DFT results

We ran r2SCAN meta-GGA on GaAlAsSb [R3m] ((0001) biaxial strain, ε = -1%) and found that its calculated energy band gap is 0.00 eV.
When tetragonal SiS2 [I-42d] is calculated with DFT (PBEsol), the average volume per atom is 21.7 Å³/atom. Experimentally, SiS2 (I-42d) has a volume of 21.34 Å³/atom (diffraction).
We ran HSE06 hybrid DFT on Sr2MgZnN [P4/mmm] and found that its compression modulus is 44 GPa.
We ran HSE06 hybrid DFT on CsCuC2 [P42/mmc] and found that its lattice constant a is 4.955 angstrom, its c is 9.375 angstrom, its volumetric mass density is 3.182 g/cm3 and its average nearest-neighbor distance is 1.951 angstrom. In experiments on it, a = 4.941 Å (X-ray powder diffraction).
When Mg2ZnTe3 [Cc] is calculated with AM05, the average volume per atom is 31.9 Å³/atom.
When Rb2InBiIBr5 [P1] is calculated with MS-B86bl (remark: doubtful: it includes the strain energy of another functional's geometry), the ΔEf is -1.10 eV per atom.
We ran DFT (PBEsol) on CdHg5Se3Te3 [P3m1] and found that its compression modulus is 45 GPa.
When Zr2Ti3WC6 [P4/mmm] is calculated with r2SCAN meta-GGA, the average volume per atom is 11.2 Å³/atom.
We ran PET-OMAD-S (machine-learned potential) on SrCaMgBiSb [Cmc21] and found that its wavenumber of the lowest-lying optical phonon at the Brillouin zone centre (negative if imaginary) is 44.46 cm^-1, its mean κ_lat (T = 300 K) is 1.366 W/mK and its Tr(κL)/3 at room temperature with zero isotopic mass variance is 1.381 W/mK.
When NaLiCdTiO4 [I-4] is calculated with HSE06 hybrid DFT, the calculated minimum direct band gap is 5.283 eV.
When KY2NbO6 [R3] is calculated with DFT-LDA, the electron effective mass is 3.55 m_0.
When Zn2Ga2O5 [R3m] is calculated with vdW-DF-cx, the orientationally averaged effective hole mass (harmonic average) is 1.221 m_0.